r2SCAN gives LuYCo4 [Immm] (no spin) a formation enthalpy of 0.10 eV atom⁻¹. r2SCAN+rVV10 predicts that ZnGa4Sb4Te [P1, no. 1] has a mean atomic volume of 28.5 Å^3/atom. r2SCAN predicts that the (10-14) surface of La2GaAlO6 [R-3, no. 148] has an ionization potential of 6.40 eV. r2SCAN predicts that LiNbO3-type ZnTiO3 (temperature: 300) has a lattice thermal conductivity along the most conductive direction at room temperature (BTE, r2SCAN) of 5.68 W/mK, a mean κ_lat at room temperature with no phonon–isotope scattering (r2SCAN phonon BTE) of 5.27 W/mK, a four-phonon scattering fraction for heat-carrying modes at room temperature from the Boltzmann transport equation with r2SCAN of 11.8 %, a phonon MFP at 50% of cumulative κ_L at room temperature from the Boltzmann transport equation with r2SCAN of 33.4 nm, a lattice thermal conductivity along the a axis at room temperature from the Boltzmann transport equation with r2SCAN of 5.01 W/mK and a b-axis lattice thermal conductivity at room temperature from the Boltzmann transport equation with r2SCAN of 5.01 W/mK. r2SCAN gives MnFeCoNiB4 [Pm, no. 6] a formation enthalpy of -0.28 eV atom⁻¹. r2SCAN predicts that CaCoN [P4_2/mmc, no. 131] has a mean atomic volume of 14.9 Å^3/atom. r2SCAN with independent particles and HSE06's gap, at long wavelengths predicts that In2GaSiSe3 [P-3m1, no. 164] has a long-wavelength birefringence in the independent-particle approximation of 0.140 and a static refractive index in the independent-particle approximation of 2.85. Boltzmann equation in PET-MAD, on a structure that the potential relaxed and DFT didn't gives SrLaY3Ge3O13 [P63] (temperature: 300) a proportion of lattice thermal conductivity due to interband phonon tunnelling at room temperature (Boltzmann transport, machine-learned interatomic potential) of 35.08 %, a proportion of heat-carrying phonon scattering due to 4-phonon interactions at room temperature (Peierls-Boltzmann equation, machine-learning force field) of 5.9 %, a phonon mean free path at 50% cumulative lattice thermal conductivity at room temperature (BTE, machine-learning potential) of 13.1 nm, a lattice thermal conductivity along the a axis at room temperature from the Boltzmann transport equation with a machine learning interatomic potential of 1.35 W/mK, a κ_lat along the b axis at room temperature from the phonon Boltzmann equation with a machine-learned potential of 1.35 W/mK and a lattice thermal conductivity along [001] at room temperature obtained by solving the BTE with MLIP force constants of 2.15 W/mK. AMSET without the carriers' screening of phonons (r2SCAN's bands fitted to HSE06's, with spin-orbit coupling) gives GeSiSe3 [C2/m, no. 12] an n-type carrier mobility at 600 K computed with AMSET of 41 cm²/(V s), a Seebeck coefficient calculated with AMSET at 600 K and an electron concentration of 10¹⁹ cm⁻³ of -311 μV/K, an electron drift mobility along the second-best axis at T = 600 K from AMSET of 31 cm²/(V s), a Fröhlich scattering rate for electrons in the pristine material at 600 K of 96.1 per ps, a ratio of POP to total scattering rate for electrons in the pristine crystal at T = 600 K of 88 % and an electrical conductivity at an electron concentration of 10¹⁹ cm⁻³ and 600 K (AMSET) of 54 S/cm. r2SCAN gives Ba5C24F8 [P-3] a mean atomic volume of 13.4 Å^3/atom. HSE06 gives AgB3O5 [Pna2_1, no. 33] (temperature: 300) a κ_L along the highest-κ_L direction (BTE, HSE06, 300 K) of 2.12 W/mK, an isotropic average of κ_l at room temperature in the absence of isotopic disorder (HSE06 Boltzmann transport calculation) of 1.60 W/mK, a four-phonon scattering fraction for heat-carrying phonons at room temperature (BTE, HSE06) of 16.8 %, a MFP below which phonons contribute 50% of κ_lat at room temperature (HSE06, BTE) of 2.3 nm, a lattice thermal conductivity κ_a at room temperature (Boltzmann transport, HSE06 hybrid functional) of 2.12 W/mK and a phononic thermal conductivity κ_ph parallel to the crystallographic b axis at room temperature from the BTE at the HSE06 level of 1.31 W/mK. PBEsol gives Ru3Os6Ga3Al3GeSi8 [P-1] a ρ of 9.92 g/cm^3 and a decomposition energy ΔE_d (compound minus competing phases) of 21 meV/atom. r2SCAN predicts that CoNi3Be4 [Im-3m, no. 229] (spin-orbit: if heavy) has an electrical resistivity of a square nanowire 8 nm wide at room temperature (r2SCAN, with any SOC correction) of 28.2 micro-ohm cm. r2SCAN+rVV10 predicts that (SF3)(BF4) [P6_3mc, no. 186] has a mean atomic volume of 15.4 Å^3/atom. As measured, (SF3)(BF4) (Pnma) has a volume of 13.77 Å³/atom (diffraction). Boltzmann equation in PET-MAD, on a structure that the potential relaxed and DFT didn't predicts that LiScSn [F-43m] (temperature: 300, grain: 50) has an isotropic average of the lattice thermal conductivity κ_l at room temperature from MLP-based BTE calculations of 36.66 W/mK, a BTE-calculated κ_latt in the direction of easiest heat flow at room temperature (ML interatomic potential) of 36.66 W/mK, a smallest eigenvalue of κ_lat (ML potential, phonon BTE, T = 300 K) of 36.66 W/mK, a lattice thermal conductivity anisotropy ratio κ_max/κ_min at room temperature (BTE, machine-learned potential) of 1.00, an average isotopically pure lattice thermal conductivity at room temperature (BTE, machine-learning potential) of 38.43 W/mK and a phonon ⟨Γ/ω⟩ at room temperature (MLIP, BTE) of 1.01 %. r2SCAN predicts that the (10-11) surface of OsIr3Al4 [R-3m] has a γ_surf of 2.96 J/m². Boltzmann equation in PET-OMat, on a structure that the potential relaxed and DFT didn't gives GaAlVO4F [C2/m] (temperature: 300) a proportion of lattice thermal conductivity due to interband phonon tunnelling at room temperature (Boltzmann transport, machine-learned interatomic potential) of 3.88 %, a proportion of heat-carrying phonon scattering due to 4-phonon interactions at room temperature (Peierls-Boltzmann equation, machine-learning force field) of 5.4 %, a phonon mean free path at 50% cumulative lattice thermal conductivity at room temperature (BTE, machine-learning potential) of 23.3 nm, a lattice thermal conductivity along the a axis at room temperature from the Boltzmann transport equation with a machine learning interatomic potential of 5.73 W/mK, a κ_lat along the b axis at room temperature from the phonon Boltzmann equation with a machine-learned potential of 18.75 W/mK and a lattice thermal conductivity along [001] at room temperature obtained by solving the BTE with MLIP force constants of 4.83 W/mK. r2SCANh gives Ca7(CN2)3F8 [P2_1/m, no. 11] (remark: without LO-TO splitting) a highest phonon wavenumber at q = 0 (without LO–TO splitting) of 2109 cm-1. r2SCAN predicts that the (10-11) surface of Sr2SnO4 [P-62m, no. 189] (remark: may be polar) has a γ_surf of 1.15 J/m². r2SCAN gives CdBi2O [P2/m, no. 10] (wavelength: 633, thickness: 10) a reflectivity R(λ = 633 nm) of 78 %, a plasmonic figure of merit −ε′/ε″ at 633 nm of 0.71, a CIE 1976 lightness (L*) of 91, a CIELAB a* of -1, a b* value of 1 and a CIELAB chroma C*_ab of 1. strained cells' levels (r2SCAN, without spin-orbit coupling) predicts that CuHgZnGaTe4 [I-4, no. 82] (temperature: 900, bands: hse06, carriers: holes, doping: 19) has a DP constant for holes of 2.3 eV. PBEsol predicts that LiCu12Al16 [I-43m, no. 217] has an elastic shear modulus of 27 GPa and an E-modulus of 74 GPa. r2SCAN predicts that Cu6WO12 [R-3, no. 148] has a formation enthalpy of -0.78 eV atom⁻¹. r2SCAN predicts that SrCu4Zn2 [Pnma] has a ρ of 7.15 g/cm^3, a decomposition energy ΔE_d (compound minus competing phases) of 56 meV/atom, an E_coh per atom of 2.99 eV atom⁻¹ and a density of states at the Fermi energy of 0.40 per eV per atom. HSE06 predicts that BaPbHf2Ge3O12 [P2_12_12_1, no. 19] has a theoretical E_g of 5.79 eV. r2SCAN gives the (013) surface of Cs2Au3 [Immm] a γ_surf of 0.34 J/m². Boltzmann equation in r2SCAN+U gives GeV2O4 [Fd-3m] (temperature: 300) (remark: without scattering by spins) an average lattice thermal conductivity at room temperature (r2SCAN+U) of 45.0 W/mK, a lattice thermal conductivity along the least conductive direction at room temperature (BTE, r2SCAN+U) of 44.97 W/mK and a κ_L,max/κ_L,min at room temperature from the r²SCAN+U phonon BTE of 1.00. r2SCAN gives CrTe [P6_3/mmc, no. 194] a mean atomic volume of 23.7 Å^3/atom. r2SCAN predicts that Zr2NH2 [P-3m1, no. 164] has a bulk resistivity at room temperature of 17.7 micro-ohm cm. r2SCAN predicts that Mg3Ta2N5 [C2/m, no. 12] has a formation enthalpy of -1.30 eV atom⁻¹. r2SCAN predicts that the (114) surface of PbCdTe2 [I-42d] has a γ_surf of 0.25 J/m². r2SCAN predicts that Mn3FeNi6 [Cm, no. 8] has a net spin moment of 1.87 μB per atom.